DFT-PBEsol run on PbZrO3 [Amm2] finished: V/N = 14.4 Å^3/atom [measured: volume = 14.36 Å³/atom (diffraction)]
MACE-MPA-0 (machine-learned potential) run on fluorite-type PtGa2 [Fm-3m] finished: V/N = 18.1 Å^3/atom [measured: volume = 17.21 Å³/atom (diffraction)]
r²SCAN+D4 run on chalcopyrite CuGaSe2, +1.5% isotropic strain within the (001) plane finished: V/N = 21.8 Å^3/atom [measured: unstrained CuGaSe2 (I-42d): volume = 21.76 Å³/atom (293 K, diffraction)]
DFT-PBE run on KLiBi2O6 [R32] finished: V/N = 14.8 Å^3/atom
PET-MAD-S 1.6 (machine-learned potential) run on ZrTiO4 [Cm], -1.2% biaxial strain in the (010) plane finished: V/N = 13.2 Å^3/atom
PET-OMat-S (machine-learned potential) run on IrNiGe2 [Pmn21] finished: V/N = 15.0 Å^3/atom
PBE+D3(BJ) run on WVS2Se2 [P3m1], +2% isotropic strain within the (0001) plane finished: V/N = 18.8 Å^3/atom
rev-vdW-DF2 run on VMoSe2Te2 [P-6m2] finished: V/N = 22.7 Å^3/atom
PBE+D3(BJ) run on Ta2WMoS8 [Pmm2] finished: V/N = 18.1 Å^3/atom
WC run on 4H-Ge finished: V/N = 22.8 Å^3/atom [measured: Ge (Fd-3m): volume = 22.63 Å³/atom (298 K, diffraction)]
DFT-PBEsol run on MgZn7O8 [Amm2] finished: V/N = 11.8 Å^3/atom
DFT-r2SCAN run on Hf2NbN3 [I4/mmm], -1.2% uniaxial strain along [001] finished: V/N = 11.2 Å^3/atom